Calculated properties

[HSE06@PBE] zinc oxide: calculated bandgap = 2.66 eV [experiment: band gap = 3.3 eV (298 K)]
[PBEsol] ordered W0.75Mo0.25O3 in P4, +1% uniaxial strain along [001]: V/N = 13.6 Å³ per atom
[PET-OMat-S+D3(BJ) (machine-learned potential)] ordered In0.5Ga0.5Se in R3m, +3% biaxial strain in the (0001) plane: lowest zone-center optical phonon frequency (negative if imaginary) = 44.22 cm^-1
[PBE] Al2CuMn in P4/mmm: ρ_calc = 5.417 g/cm^3, mean distance to the closest neighbouring atom = 2.592 Å, lattice parameter a = 2.814 Å, length of lattice vector c = 6.675 Å, ⟨d⟩ from the Cu site to its 12 NNs = 2.676 Å
[PET-MAD-S 1.6 (machine-learned potential)] AgF2HLi2 in P-3m1, +3% biaxial strain in the (0001) plane: V/N = 10.6 Å³ per atom
[r2SCAN] Mo3Ru5 in Pmm2, +3% biaxial strain in the (001) plane: lattice parameter a = 2.848 Å, lattice constant b = 9.017 Å, length of lattice vector c = 4.621 Å, ρ_calc = 11.10 g/cm^3, mean distance to the closest neighbouring atom = 2.702 Å, minimum distance from Mo to its nearest neighbors = 2.699 Å
[MACE-MPA-0 (machine-learned potential)] silica in Fddd: V/N = 14.0 Å³ per atom [experiment: SiO2 (P3221): volume = 12.55 Å³/atom (diffraction)]
[rSCAN] Al2GaN4Sc in P3m1: effective mass of electrons = 0.94 m_0
[PBEsol] Na3AlSiSe in Ima2 (remark: doubtful): effective mass of electrons = 0.18 m_0
[SevenNet-l3i5 (machine-learned potential)] GaO7ScSi2 in C2: lowest zone-center optical phonon frequency (negative if imaginary) = 141.7 cm^-1
[PBE] Ge4PdPt3 in Pm, +2.25% biaxial strain in the (010) plane, other dimensions held: N(E) within ~0.2 eV of EF = 0.290 states/eV per atom, strain energy = 14.56 meV per atom, average in-plane normal stress (+ tensile, − compressive) = 6.013 GPa
[r2SCAN] silicon in Pm-3m: V/N = 16.1 Å³ per atom [experiment: Si (Fd-3m): volume = 20.02 Å³/atom (diffraction)]
[PBEsol] AgCa2Ga in Amm2: V/N = 25.7 Å³ per atom
[PET-OMAD-S (machine-learned potential)] CNTiW in R3m, at 3 GPa: V/N = 9.8 Å³ per atom
[TPSS] aluminum antimonide: bulk modulus B0 = 52 GPa [experiment: bulk modulus = 58.2 GPa]
[PBEsol] InNbS2 in P-6m2: enthalpy of formation = -0.98 eV atom⁻¹
[GFN1-xTB (tight binding)] TaWMo2Se8 in Pmm2, +3% biaxial strain in the (010) plane: calculated bandgap = 0.00 eV
[PBEsol0] In2PAs in P-4m2: calculated minimum direct energy gap = 1.032 eV
[PBE] BiO2Rb in C2/c: V/N = 22.9 Å³ per atom
[LDA] Ag2Cl3 in R-3c: enthalpy of formation = -0.54 eV atom⁻¹
[PBE] LaO6ScY2 in P3m1: V/N = 13.8 Å³ per atom
[r2SCAN] Zn8S5Se3 in P3m1, +1% uniaxial strain along [1-100]: effective mass of electrons = 0.17 m_0
[PBEsol] WO3 in Pm-3m, -4.5% uniaxial strain along [001], other dimensions held (remark: doubtful): reciprocal of the direction-averaged inverse hole effective mass = 1.691 m_0
[r2SCAN] S7Sn3TeTi in R3m (remark: doubtful: it includes the strain energy of another functional's geometry): enthalpy of formation = -0.64 eV atom⁻¹